DFT results

Calculations on hexagonal Ti2TaCu6 [P6/mmm] with optB88-vdW yield a density of states N(E) averaged over approximately EF ± 0.2 eV of 0.534 states/eV per atom.

Calculations on rhombohedral In2Al2N3Sb [R3m] with PBEsol yield a V/N of 16.2 Å3/atom.

Calculations on monoclinic Ag2GeS3 [Cc] with HSE06 yield a calculated band gap of 1.37 eV. Experiment gives Ag2GeS3 (Cmc21) a band gap of 1.98 eV (optical absorption edge).

With PBEsol+SOC, we obtain for Cr2FeCo9N3 [P-3m1] a magnetization M of 1.38 μB/atom.

Calculations on AlGaS2Te [Pmm2] (+1.5% shear strain between [100] and [001]) with r2SCAN (remark: doubtful) yield an effective mass of electrons of 0.53 m0.

With r²SCAN+D3(BJ)-ATM, we obtain for orthorhombic Li3PO4 [Pnma] (+1% (010) biaxial strain) a V/N of 9.7 Å3/atom. As measured, unstrained Li3PO4 (Pnma) has a volume of 9.85 Å³/atom (diffraction).

Calculations on ScGe2 [Cmcm] (-1.6% biaxial strain in the (001) plane) with PBEsol yield a V/N of 17.4 Å3/atom.

Calculations on V2Pd3Pt3 [Fmmm] with r2SCAN yield a ρ of 14.25 g/cm3, an average nearest-neighbor distance of 2.740 Å, a lattice constant a of 7.741 Å, a b-axis lattice constant of 7.758 Å, a unit-cell parameter c of 7.812 Å and a ⟨d⟩ from the Pt site to its 12 NNs of 2.747 Å.

With PBEsol, we obtain for tetragonal UNiSn5 [P4/mmm] a ρ of 9.493 g/cm3, an average nearest-neighbor distance of 2.851 Å, a lattice constant a of 4.533 Å, a unit-cell parameter c of 7.579 Å and a ⟨d⟩ from the Ni site to its 8 NNs of 2.710 Å.

With r2SCAN, we obtain for rhombohedral Zr3O [R-3c] (+3% (11-20) biaxial strain) a density of states N(E) averaged over approximately EF ± 0.2 eV of 0.437 states/eV per atom, a strain energy Es of 18.23 meV/atom and a mean in-plane stress σ∥ (positive = tensile) of 4.527 GPa.

With HSE06, we obtain for tetragonal Ba2CdF6 [I4/mmm] a calculated band gap of 6.05 eV.

With HSE06, we obtain for K2BaCd2S4 [C2/m] a heat of formation of -1.25 eV per atom.